With GGA-PBEsol, we obtain for Ag$_{3}$Cu$_{3}$SnSb (space group Pmm2) (+2% biaxial (001) strain at constant perpendicular cell length) an electronic DOS in a window of about ±0.2 eV centered on the Fermi energy of 0.232 states/eV per atom, an elastic strain energy of 9.013 meV atom⁻¹ and an average of the two in-plane principal stresses (tension taken as positive) of 4.296 GPa.
Calculations on TiSTe (space group P-3m1) (keeping the MoSTe lattice) with PBE+D3(BJ) yield an electronic DOS in a window of about ±0.2 eV centered on the Fermi energy of 1.026 states/eV per atom and a maximum site-projected spin moment of 0.001 μB.
Calculations on palladium (space group Fm-3m) with LDA yield an electronic DOS in a window of about ±0.2 eV centered on the Fermi energy of 2.242 states/eV per atom and a ⟨v$_{F}$⟩ of 2.820 10⁵ m/s.
With PW91, we obtain for ordered VSe$_{0.5}$Te$_{1.5}$ (space group P3m1) an electronic DOS in a window of about ±0.2 eV centered on the Fermi energy of 0.343 states/eV per atom, a near-E$_{F}$ spin polarization of -34.13 % and a maximum site-projected spin moment of 1.166 μB.
In the lab, Fe4N (γ', Pm-3m) shows an ordered moment of 2.01 μB (for Fe, Fe(II) face-centre site, neutron or hyperfine field). Calculations on tetrairon nitride (space group P-43m) with GGA-PBEsol yield an electronic DOS in a window of about ±0.2 eV centered on the Fermi energy of 1.196 states/eV per atom, a near-E$_{F}$ spin polarization of -59.82 % and a maximum site-projected spin moment of 1.773 μB.
With r²SCAN, we obtain for Ag$_{2}$ZnPbS$_{4}$ (space group I-42m) ((100) biaxial strain, ε = +2.4%) (remark: doubtful) an electronic DOS in a window of about ±0.2 eV centered on the Fermi energy of 0.178 states/eV per atom.
Calculations on Ca2LaCP (space group P4mm) (at 4 GPa) with PBEsol+SOC yield an electronic DOS in a window of about ±0.2 eV centered on the Fermi energy of 0.290 states/eV per atom.
Calculations on TiAlAs (space group Fdd2) (+3.6% biaxial (001) strain at constant perpendicular cell length) with GGA-PBEsol yield an electronic DOS in a window of about ±0.2 eV centered on the Fermi energy of 0.386 states/eV per atom.
Calculations on titanium nitride (space group Fm-3m) (keeping the HfN lattice) with rSCAN yield an electronic DOS in a window of about ±0.2 eV centered on the Fermi energy of 0.548 states/eV per atom and a ⟨v$_{F}$⟩ of 5.774 10⁵ m/s.
With GGA-PBEsol, we obtain for HfTa (space group R-3m) (keeping the TiTa lattice) an electronic DOS in a window of about ±0.2 eV centered on the Fermi energy of 1.206 states/eV per atom and a ⟨v$_{F}$⟩ of 5.777 10⁵ m/s.
With PBEsol+D3(BJ), we obtain for NaBaIn2GaP4 (space group P-42m) (-4.5% uniaxial strain along [001]) (remark: doubtful) an electronic DOS in a window of about ±0.2 eV centered on the Fermi energy of 0.055 states/eV per atom.
Calculations on HfZr2TiN4 (space group Pmm2) (-1.5% biaxial strain in the (001) plane) with GGA-PBEsol yield an electronic DOS in a window of about ±0.2 eV centered on the Fermi energy of 0.343 states/eV per atom, an elastic strain energy of 9.124 meV atom⁻¹ and an average of the two in-plane principal stresses (tension taken as positive) of -8.651 GPa.
With GGA-PBEsol, we obtain for GdRu2Ge2 (space group I4/mmm) an electronic DOS in a window of about ±0.2 eV centered on the Fermi energy of 0.578 states/eV per atom, a near-E$_{F}$ spin polarization of -7.24 % and a maximum site-projected spin moment of 6.803 μB.
Calculations on MoPd$_{2}$NiGe$_{2}$ (space group P-4m2) ((100) biaxial strain, ε = -1.6%) with r²SCAN (remark: doubtful: the cells may differ in a second way, such as a distortion that only some of them made, so their differences needn't come from the stated change) yield an electronic DOS in a window of about ±0.2 eV centered on the Fermi energy of 0.962 states/eV per atom and an elastic strain energy of 3.051 meV atom⁻¹.
Calculations on CsGaSeTe (space group Pmm2) with LDA yield an electronic DOS in a window of about ±0.2 eV centered on the Fermi energy of 0.170 states/eV per atom and a ⟨v$_{F}$⟩ of 3.176 10⁵ m/s.
Calculations on ordered Ni$_{2}$Hf$_{0.5}$Zr$_{0.5}$Si$_{2}$ (space group Cmmm) (+1% uniaxial deformation along [010]) with GGA-PBEsol yield an electronic DOS in a window of about ±0.2 eV centered on the Fermi energy of 0.557 states/eV per atom, an elastic strain energy of 0.768 meV atom⁻¹ and a uniaxial stress σ (positive in tension) of 1.804 GPa.
Calculations on HfTaNbN$_{3}$ (space group I4mm) (keeping the HfTaNbC$_{3}$ lattice) with SCAN yield an electronic DOS in a window of about ±0.2 eV centered on the Fermi energy of 0.346 states/eV per atom.
With GGA-PBEsol, we obtain for Co$_{3}$NiAl$_{4}$ (space group R3) an electronic DOS in a window of about ±0.2 eV centered on the Fermi energy of 0.776 states/eV per atom.
When FeB (Pnma) is measured, the ordered moment is 1.1 μB (for Fe, 4 K, magnetisation). With LDA, we obtain for β-iron monoboride an electronic DOS in a window of about ±0.2 eV centered on the Fermi energy of 0.766 states/eV per atom, a near-E$_{F}$ spin polarization of -75.06 % and a maximum site-projected spin moment of 1.204 μB.
Calculations on Zr$_{2}$NbN$_{3}$ (space group P-3m1) ((0001) biaxial strain, ε = -1%) with LDA yield an electronic DOS in a window of about ±0.2 eV centered on the Fermi energy of 0.372 states/eV per atom.
Calculations on CHf2MoN2 (space group P-3m1) with GGA-PBE yield an electronic DOS in a window of about ±0.2 eV centered on the Fermi energy of 0.395 states/eV per atom.
Measurements on Ni (Fm-3m) find a shear modulus of 77 GPa (approximate), a Young's modulus of 200 GPa (fcc) and a C11 of 261 GPa. Calculations on γ-nickel with PW91 yield an electronic DOS in a window of about ±0.2 eV centered on the Fermi energy of 1.727 states/eV per atom, a ⟨v$_{F}$⟩ of 2.702 10⁵ m/s, a near-E$_{F}$ spin polarization of -79.72 %, an arithmetic mean of the Voigt and Reuss shear moduli of 90.12 GPa, an aggregate Young's modulus Y (VRH) of 234.5 GPa and a c$_{11}$ of 271.4 GPa.
Calculations on Cd$_{3}$SeTe$_{2}$ (space group C2) ((001) biaxial strain, ε = -1.5%) with GGA-PBEsol yield an electronic DOS in a window of about ±0.2 eV centered on the Fermi energy of 0.013 states/eV per atom, an elastic strain energy of 2.347 meV atom⁻¹ and an average of the two in-plane principal stresses (tension taken as positive) of -0.885 GPa.
Calculations on Fe3Co3Si2 (space group R3m) (-1.5% biaxial strain in the (0001) plane) with WC (remark: doubtful) yield an electronic DOS in a window of about ±0.2 eV centered on the Fermi energy of 0.503 states/eV per atom and a near-E$_{F}$ spin polarization of -13.72 %.